{"formula": "cubic CoZn", "sg": "Pm-3m, No. 221", "xc": "optPBE-vdW", "bulk modulus [GPa]": 152}
{"formula": "La2YRu3Si6", "sg": "C2/m", "xc": "DFT-PBEsol", "bulk modulus [GPa]": 131}
{"formula": "cubic Ru4NiRh3P4", "sg": "P-43m, No. 215", "xc": "DFT-HSE06", "bulk modulus [GPa]": 264}
{"formula": "NaLiBe2Sb2", "sg": "P-3m1", "xc": "DFT-PBEsol", "bulk modulus [GPa]": 38}
{"formula": "Rb3YI6", "sg": "R-3", "xc": "DFT (LDA)", "bulk modulus [GPa]": 14}
{"formula": "AlIn4P4Sb", "sg": "P1", "xc": "DFT-PBEsol", "bulk modulus [GPa]": 64}
{"formula": "orthorhombic Cs2PdSe2", "sg": "Immm, No. 71", "xc": "DFT-PBEsol", "bulk modulus [GPa]": 29}
{"formula": "tetragonal Mg2YNi2", "sg": "I4/mmm, No. 139", "xc": "PET-OMat-S (machine-learned potential)", "bulk modulus [GPa]": 71}
{"formula": "VMoSi4", "sg": "C2/m", "xc": "PET-OMAD-S (machine-learned potential)", "bulk modulus [GPa]": 188}
{"formula": "LaSbO4", "sg": "I41/a", "xc": "DFT-PBEsol", "bulk modulus [GPa]": 121}
{"formula": "orthorhombic In4GaP3Sb2", "sg": "Imm2, No. 44", "xc": "DFT-PBEsol", "bulk modulus [GPa]": 57}
{"formula": "TiCoNiAl", "sg": "Pmmm", "xc": "DFT-PBEsol", "bulk modulus [GPa]": 186}
{"formula": "hexagonal TaNb2AlB8", "sg": "P6/mmm, No. 191", "xc": "DFT-PBEsol", "bulk modulus [GPa]": 260}
{"formula": "orthorhombic TiAuAl", "sg": "Immm, No. 71", "xc": "DFT-PBEsol", "bulk modulus [GPa]": 144}
{"formula": "cubic WNiCuAl", "sg": "F-43m, No. 216", "xc": "DFT-r2SCAN", "bulk modulus [GPa]": 211}
{"formula": "ZrTi3N2", "sg": "Amm2", "xc": "DFT-HSE06", "bulk modulus [GPa]": 214}
{"formula": "cubic Mg3AsCl3", "sg": "Pm-3m, No. 221", "xc": "N12", "bulk modulus [GPa]": 53}
{"formula": "trigonal BaGaPO", "sg": "P3m1, No. 156", "xc": "DFT-PBEsol", "bulk modulus [GPa]": 67}
{"formula": "zinc-blende MgSe", "case": "at 1 gigapascals", "xc": "PET-OMAD-S (machine-learned potential)", "bulk modulus [GPa]": 49, "measured": "MgSe (Fm-3m): bulk modulus = 62.8 GPa (powder, energy-dispersive X-ray diffraction under pressure)"}
{"formula": "rhombohedral Cs4BeAs2", "sg": "R-3m, No. 166", "xc": "PET-OMat-S+D3(BJ) (machine-learned potential)", "bulk modulus [GPa]": 13}
{"formula": "LiIn2BiI6", "sg": "R3", "xc": "HISS", "bulk modulus [GPa]": 9}
{"formula": "tetragonal YAg2Si2", "sg": "I4/mmm, No. 139", "xc": "DFT-HSE06", "bulk modulus [GPa]": 102}
{"formula": "trigonal B2NP", "sg": "P3m1, No. 156", "xc": "DFT-PBEsol", "bulk modulus [GPa]": 224}
{"formula": "hexagonal Ti4GeC2S", "sg": "P-6m2, No. 187", "xc": "DFT-PBEsol", "bulk modulus [GPa]": 178}
{"formula": "PdRu7Si4", "sg": "I-42m", "xc": "PET-OMat-S (machine-learned potential)", "bulk modulus [GPa]": 210}
{"formula": "tetragonal Co2NiRu5", "sg": "I4/mmm, No. 139", "xc": "DFT-PBEsol", "bulk modulus [GPa]": 302}
{"formula": "trigonal Co2Al2Ge", "sg": "P-3m1, No. 164", "xc": "SevenNet-0 (machine-learned potential)", "bulk modulus [GPa]": 130}
{"formula": "Ge4P5N3", "sg": "R3", "xc": "PET-OMAD-S (machine-learned potential)", "bulk modulus [GPa]": 93}
{"formula": "orthorhombic CaAgIn2", "sg": "Cmcm, No. 63", "xc": "DFT-PBEsol", "bulk modulus [GPa]": 57}
{"formula": "tetragonal Ag2InAlSe4", "sg": "I-4, No. 82", "xc": "DFT-PBEsol", "bulk modulus [GPa]": 58}
{"formula": "monoclinic MnCrAlB2", "sg": "C2/m, No. 12", "xc": "DFT-PBEsol", "bulk modulus [GPa]": 247}
{"formula": "rhombohedral BaSr2Sc4O9", "sg": "R-3m, No. 166", "xc": "SevenNet-0 (machine-learned potential)", "bulk modulus [GPa]": 119}